{"formula": "MgZnO2", "sg": "Cm", "xc": "PET-OMAD-S (machine-learned potential)", "bulk modulus K [GPa]": 129}
{"formula": "oldhamite (CaS)", "xc": "PBEsol", "bulk modulus K [GPa]": 62, "measured": "bulk modulus 56.7 GPa (298 K, isothermal)"}
{"formula": "CsCl", "sg": "P63/mmc", "xc": "r²SCAN", "theoretical Eg^dir [eV]": 5.054, "measured": "CsCl (Pm-3m): band gap 8.4 eV (approximate, exciton absorption not clearly separated, optical absorption)"}
{"formula": "MoWTaP3", "sg": "P3m1", "xc": "PET-OMat-S (machine-learned potential)", "lowest q = 0 optical phonon frequency ν_opt (minus sign if imaginary) [cm-1]": 120.4}
{"formula": "VZrCSi", "sg": "P4/mmm", "xc": "MACE-MPA-0 (machine-learned potential)", "Hill shear modulus [GPa]": 64.35, "Hill-averaged Young's modulus [GPa]": 164.5, "C11 [GPa]": 265.3, "C12 [GPa]": 159.8, "C13 [GPa]": 29.42, "C33 [GPa]": 199.7}
{"formula": "B1 MgS", "case": "biaxially strained by +2% in the (001) plane", "xc": "MS2", "effective mass of electrons [m_0]": 0.36}
{"formula": "antifluorite Li2O", "xc": "PBEsol", "bulk modulus K [GPa]": 84, "measured": "bulk modulus 75 GPa (antifluorite (alpha), powder XRD under pressure)"}
{"formula": "wurtzite InN", "sg": "P63mc", "case": "+2.4% strain applied along the [11-20] axis", "xc": "PBEsol", "speed of sound (shear waves, polycrystal) [km s⁻¹]": 2.807, "θD from elastic constants [K]": 375.1, "measured": "unstrained InN (P63mc): Debye temperature 660 K (298 K)"}
{"formula": "Au", "sg": "Fm-3m", "case": "at 6 GPa", "xc": "PBEsol", "electronic density of states near the Fermi level (within about 0.2 eV) [states/eV per atom]": 0.278, "mean carrier speed at the Fermi energy [10⁵ m/s]": 13.53, "Hill shear modulus [GPa]": 30.51, "Hill-averaged Young's modulus [GPa]": 87.32, "C11 [GPa]": 231.9, "C12 [GPa]": 199.7, "measured": "Au (Fm-3m) at ambient pressure: shear modulus 28.5 GPa (polycrystal, hard-drawn), C11 187 GPa (single crystal, 298 K); Au (fcc, Fm-3m) at ambient pressure: Young's modulus 78 GPa, C12 157 GPa"}
{"formula": "rocksalt TiB", "sg": "Fm-3m", "xc": "PET-OMAD-S (machine-learned potential)", "polycrystalline longitudinal elastic wave velocity vl [km s⁻¹]": 7.720, "speed of sound (shear waves, polycrystal) [km s⁻¹]": 3.898, "θD from elastic constants [K]": 579.6, "measured": "TiB (Pnma): Debye temperature 662 K (calorimetric, traces of TiB2, low-temperature specific heat)"}
{"formula": "Y2InN3", "sg": "P-3m1", "case": "on the lattice of Sc2InN3", "xc": "optB88-vdW", "reciprocal of the direction-averaged inverse hole effective mass [m_0]": 0.418}
{"formula": "rocksalt CdS", "xc": "MS2", "E − EWZ [meV atom⁻¹]": 81.30}